{"compound": "L12 Pt3In", "system": "ε_biax = -1.5% in the (001) plane", "method": "DFT (PBEsol)", "average volume per atom [Å3/atom]": 15.7, "experimental value": "unstrained Pt3In (Pm-3m): volume = 15.86 Å³/atom (diffraction)"}
{"compound": "intermetallic Ga3Pt", "space_group": "Pm-3n", "method": "DFT (PBEsol)", "remark": "without LO-TO splitting", "highest-frequency Γ mode without LO–TO splitting [cm^-1]": 287}
{"compound": "CuAlTe2", "space_group": "I-42d", "method": "DFT (PBEsol)", "remark": "without LO-TO splitting", "highest-frequency Γ mode without LO–TO splitting [cm^-1]": 315}
{"compound": "bcc Sn", "method": "DFT (PBEsol)", "DOS near EF (about ±0.2 eV) [states/eV per atom]": 0.572, "average Fermi velocity [10⁵ m/s]": 14.94, "direction-averaged ωp [eV]": 11.64, "bulk resistivity × MFP, directional mean [10⁻¹⁶ Ω m²]": 5.677, "E − Eβ-Sn [meV per atom]": 33.89}
{"compound": "intermetallic RbW", "space_group": "Pm-3m", "method": "DFT (PBEsol)", "computed bandgap energy [eV]": 0.00}
{"compound": "ZrNb2CN2", "space_group": "I4/mmm", "method": "PET-MAD-S 1.6 (machine-learned potential)", "elastic modulus C44 [GPa]": 99.89, "νH": 0.273, "speed of sound (longitudinal, polycrystalline) [km/s]": 7.333, "transverse sound velocity vt of the polycrystalline aggregate [km/s]": 4.098, "Debye characteristic temperature from elastic data [K]": 601.9}
{"compound": "rutile IrO2", "method": "DFT (LDA)", "DOS near EF (about ±0.2 eV) [states/eV per atom]": 0.452}
{"compound": "HfNiGe", "space_group": "F-43m", "method": "DFT (PBEsol)", "νH": 0.261, "speed of sound (longitudinal, polycrystalline) [km/s]": 5.127, "transverse sound velocity vt of the polycrystalline aggregate [km/s]": 2.918, "Debye characteristic temperature from elastic data [K]": 382.2}
{"compound": "ScInN2 (scandium indium nitride)", "space_group": "R-3m", "method": "DFT (PBEsol)", "E_form [eV per atom]": -0.95}
{"compound": "CsCl-type CaPd", "space_group": "Pm-3m", "method": "DFT (r2SCAN)", "bulk modulus B0 [GPa]": 61}
{"compound": "K2Te", "space_group": "Fm-3m", "method": "HSE06@PBE", "computed smallest valence-to-conduction band gap at the same k-point [eV]": 3.022}
{"compound": "PbTiO3", "space_group": "P4mm", "system": "+0.75% biaxial strain in the (001) plane", "method": "DFT (PBE)", "remark": "doubtful: it relaxed to a cell whose proportions differ from the given one's by over 8%", "computed bandgap energy [eV]": 1.97}
{"compound": "NaYSe2 (sodium yttrium selenide)", "space_group": "R-3m", "method": "PET-OMAD-S (machine-learned potential)", "bulk modulus B0 [GPa]": 38}
{"compound": "AlSb (aluminum antimonide)", "method": "DFT (PBE)", "computed bandgap energy [eV]": 1.21, "experimental value": "band gap = 1.6 eV (zincblende, 0 K)"}
{"compound": "cristobalite-type BAsO4", "space_group": "I-4", "system": "P = 5 GPa", "method": "DFT (PBEsol)", "remark": "without LO-TO splitting", "highest-frequency Γ mode without LO–TO splitting [cm^-1]": 946}
{"compound": "MgGeN2", "space_group": "P3m1", "system": "+1.6% biaxial strain in the (0001) plane, other dimensions held", "method": "WC", "strain energy [meV per atom]": 5.763, "⟨σ∥⟩ (tension positive) [GPa]": 5.170}
{"compound": "HfSiC2", "space_group": "P-4m2", "system": "ε_biax = -1% in the (001) plane", "method": "DFT (PBEsol)", "G_VRH [GPa]": 29.32, "VRH-averaged elastic modulus E [GPa]": 83.49, "elastic modulus C11 [GPa]": 341.2, "elastic modulus C12 [GPa]": 62.29, "elastic modulus C13 [GPa]": 134.0, "elastic modulus C33 [GPa]": 303.4}
{"compound": "AlBNP", "space_group": "R3m", "method": "PET-OMAD-S (machine-learned potential)", "average volume per atom [Å3/atom]": 11.4}
{"compound": "intermetallic Ru3Ag", "space_group": "P4/mmm", "method": "DFT (PBE)", "E_form [eV per atom]": 0.36}
{"compound": "Cu3Au-type PtCu3", "system": "P = 4.5 GPa", "method": "DFT (PBEsol)", "G_VRH [GPa]": 67.32, "VRH-averaged elastic modulus E [GPa]": 183.2, "elastic modulus C11 [GPa]": 268.5, "elastic modulus C12 [GPa]": 194.8, "elastic modulus C44 [GPa]": 100.8, "νH": 0.361}
{"compound": "rock-salt YS", "system": "P = 0.5 GPa", "method": "DFT (PBEsol)", "lattice constant a [Å]": 5.449, "ρ [g/cm³]": 4.966, "nearest-neighbor distance averaged over all atoms [Å]": 2.725, "minimum first-shell distance around S [Å]": 2.725, "d_max from S to its first coordination shell [Å]": 2.725, "dilatation ΔV/V [%]": -0.466, "experimental value": "YS (cubic, Fm-3m) at ambient pressure: a = 5.496 Å, density = 4.92 g/cm³"}
{"compound": "TiNbCN", "space_group": "I41md", "method": "PET-OMat-S (machine-learned potential)", "average volume per atom [Å3/atom]": 10.6}
{"compound": "AlN (aluminum nitride)", "system": "-1.5% uniaxial deformation along [11-20]", "method": "DFT (PBEsol)", "G_VRH [GPa]": 119.7, "VRH-averaged elastic modulus E [GPa]": 301.4, "strain energy [meV per atom]": 2.425, "stress along the uniaxial loading direction (positive for tension) [GPa]": -4.928, "νH": 0.259, "experimental value": "unstrained AlN (P63mc): shear modulus = 137 GPa (ceramic, 298 K, hot-pressed), Poisson's ratio = 0.237 (ceramic, sintered, 4-6 um grains, 1-2% voids); unstrained AlN (hexagonal, P63mc): Young's modulus = 308 GPa (ceramic)"}
{"compound": "tetragonal YC2", "space_group": "I4/mmm", "system": "+1.5% shear strain between [001] and [100]", "method": "DFT (PBEsol)", "computed bandgap energy [eV]": 0.00, "experimental value": "unstrained YC2 (I4/mmm): band gap = 0 eV (a metal, no gap)"}